monoclinic Zn3Mo2O9 (P21/m) | an optimally tuned hybrid with spin-orbit coupling | calculated VBM–CBM gap 5.39 eV
cubic Ti3Zn3C (Fd-3m) | r2SCAN | calculated VBM–CBM gap 0.00 eV
Ca3Al3SbSi2O14 (P321) | HSE06 | calculated VBM–CBM gap 6.00 eV
triclinic BaGa2SiSe6 (P1) | HSE06 | calculated VBM–CBM gap 3.04 eV [lab value: BaGa2SiSe6 (alloy, R3): band gap 2.88 eV]
monoclinic La2MgSnO6 (P21/c) | G0W0 with spin-orbit coupling | calculated VBM–CBM gap 6.54 eV
double perovskite Sr2MgTeO6 (I4/m) | HSE06 | calculated VBM–CBM gap 4.64 eV
Rh2Ga (Pnma) | HSE06 | calculated VBM–CBM gap 0.00 eV
Pd3Pb2As (Cmc21) | r2SCAN | calculated VBM–CBM gap 0.00 eV